First-principles data

crystal  space group  system  measured  method  remark  result
MgS  P63mc, #186  -  -  WC  -  hole mass (harmonic mean over directions) 0.734 m_e
ScGeSbTe4  -  nanosheet  -  LDA  doubtful  ionization energy 5.00 eV
LaCeNiO4  I4mm  +3% biaxial strain in the (001) plane  -  PBE  -  volume 13.6 Å³/atom
Sr2HfZrO6  I4/m, #87  -  -  PBEsol  -  volume 13.6 Å³/atom
NaCl-type NaBr  -  at 1.5 GPa  -  PBEsol  -  mean electron mass 0.30 m_e
Ba4CrO6  R-3c  -  -  PBE+U  -  volume 17.6 Å³/atom
Ti2Ta2NbCo5  P4/mmm, #123  -3% biaxial strain in the (110) plane  -  r²SCAN  -  density of states within about 0.2 eV of the Fermi level 1.090 states/eV per atom
YRh2Si2  I4/mmm  at 6 GPa  -  PBEsol  -  volume 15.5 Å³/atom
In4Ga2As3Sb3  C2, #5  +2.4% uniaxial strain along [001], other dimensions held  -  r²SCAN  -  energy relative to the unstrained cell 3.705 meV/atom; uniaxial stress, positive in tension 1.742 GPa
2H-BaCoO3  P63/mmc  +2% biaxial strain in the (0001) plane  unstrained BaCoO3 (hexagonal, chains of face-sharing CoO6 octahedra, P63/mmc): ordered moment 0.53 μB (for Co, neutron powder diffraction)  PBE+rVV10L  -  density of states within about 0.2 eV of the Fermi level 0.475 states/eV per atom; spin polarisation near the Fermi level -96.98 %; largest spin moment on one atom 0.775 μB
InSc3O6  Cm  -  -  PBE  -  density 4.550 g/cm³; mean distance to the nearest neighbour 2.055 Å; lattice constant a 12.00 Å; lattice constant b 3.206 Å; lattice constant c 6.843 Å; β of the conventional cell 106.6 °
Ag5NiSn2  Pm  -  -  PET-OMat-S (machine-learned potential)  -  lowest optical phonon at the zone centre (negative if imaginary) 47.21 cm⁻¹
Mo3ReS4Se4  Pm, #6  +2.4% biaxial strain in the (001) plane  -  r²SCAN+D3(BJ)  -  calculated band gap 0.00 eV
grattarolaite (Fe3PO7)  R3m  -  -  PBE  not the ground state; doubtful  mean electron mass 2.66 m_e
Sn6SSe5  Amm2, #38  -  -  HSE06  -  calculated band gap 0.51 eV
Zn2SSe  P3m1, #156  -2.4% biaxial strain in the (0001) plane  -  PBEsol  -  volume 20.1 Å³/atom
Sr6CN2Te  P4/mmm, #123  at 6 GPa  -  HSE06  -  calculated smallest direct gap 0.685 eV
Sn4S5Se3  P3m1, #156  +1.6% biaxial strain in the (0001) plane  unstrained SnS1.25Se0.75 (alloy, P-3m1): optical gap 1.71 eV (300 K, piezoreflectance)  HSE06@PBE  -  calculated smallest direct gap 1.610 eV
SiGe  Imm2  -1.6% uniaxial strain along [100]  -  PBEsol  -  lattice constant a 3.859 Å; lattice constant b 3.926 Å; lattice constant c 27.79 Å; density 3.972 g/cm³; mean distance to the nearest neighbour 2.380 Å; shortest distance from Ge to its first shell of neighbours 2.384 Å
NaInS2  R-3m, #166  +1% biaxial strain in the (0001) plane  unstrained NaInS2 (R-3m): band gap 2.3 eV  HSE06@PBE  -  calculated band gap 2.80 eV
wurtzite SiC  -  started as wurtzite  -  GFN1-xTB (tight binding)  -  energy relative to the R3m structure 27.40 meV/atom
YAlO3  I4/mcm, #140  -  -  PBE  doubtful: it includes the strain energy of another functional's geometry  energy relative to the R-3c structure 21.50 meV/atom
BeBrCl  Ima2, #46  -  -  PBE+D3(BJ)  -  lattice constant a 5.338 Å; lattice constant b 5.434 Å; lattice constant c 10.13 Å; density 2.811 g/cm³; mean distance to the nearest neighbour 2.080 Å
CoSbO3  P4mm, #99  +1.6% biaxial strain in the (001) plane  -  rev-vdW-DF2  -  volume 12.8 Å³/atom